When Hg3Cs2S4 (Ibam) is calculated with DFT-HSE06, the cell parameter a is 6.393 Å, the cell parameter along the b axis is 11.710 Å and the unit-cell parameter c is 14.592 Å. When Hg3Cs2S4 (Ibam) is measured, a = 6.278, b = 11.601, c = 14.431 Å (293 K, diffraction, on the paper's own axes).
When perovskite sodium magnesium fluoride (Pnma) is calculated with DFT-PBE, the cell parameter a is 5.575 Å, the cell parameter along the b axis is 7.774 Å and the unit-cell parameter c is 5.430 Å. As measured, it has a = 5.503 Å (291 K, X-ray powder diffraction, on the paper's own axes).
When Cs2TeI6 (Fm-3m) is calculated with DFT-PBEsol, the cell parameter a is 11.605 Å. In the lab, it shows a = 11.709 Å (300 K, time-of-flight neutron powder diffraction).
When C14 ZrAl2 (P63/mmc) is calculated with DFT-PBEsol, the cell parameter a is 5.256 Å and the unit-cell parameter c is 8.690 Å. When it is measured, a = 5.282, c = 8.748 Å (Zn2Mg type).
We ran optB88-vdW on RhTi (P4/mmm) and found that its cell parameter a is 2.953 Å and its unit-cell parameter c is 3.414 Å. In the lab, it shows a = 4.173 Å (CuAu type).
We ran RPBE on perovskite potassium cobalt fluoride (Pm-3m) and found that its cell parameter a is 4.201 Å. In the lab, it shows a = 4.08 Å (E2_1 (perovskite type)).
When ThSi2 (thorium disilicide) (P6/mmm) is calculated with r2SCANh, the cell parameter a is 4.107 Å and the unit-cell parameter c is 4.175 Å. In the lab, it shows a = 4.136, c = 4.126 Å (hexagonal).
When BaV2O5(SeO3) (Pnma) is calculated with B3LYP, the cell parameter a is 14.341 Å, the cell parameter along the b axis is 5.395 Å and the unit-cell parameter c is 9.352 Å. In experiments on it, a = 13.929, b = 5.379, c = 8.985 Å (296 K, diffraction, on the paper's own axes).
We ran DFT-r2SCAN on PrPt2 (Fd-3m) and found that its cell parameter a is 7.785 Å. When PrPt2 (Fd-3m) is measured, a = 7.711 Å (MgCu2 type).
When hexagonal Laves phase Os2Sc is calculated with vdW-DF-cx, the cell parameter a is 5.175 Å and the unit-cell parameter c is 8.458 Å. Experimentally, it has a = 5.179, c = 8.484 Å (C14).
We ran revTPSS on double perovskite barium nickel tungstate and found that its cell parameter a is 8.057 Å. In experiments on it, a = 8.06 Å (powder, diffraction).
We ran r2SCANh on LaRhO3 (Pnma) and found that its cell parameter a is 5.711 Å, its cell parameter along the b axis is 7.888 Å and its unit-cell parameter c is 5.516 Å. When it is measured, a = 3.94 Å (perovskite, only a listed, on the paper's own axes).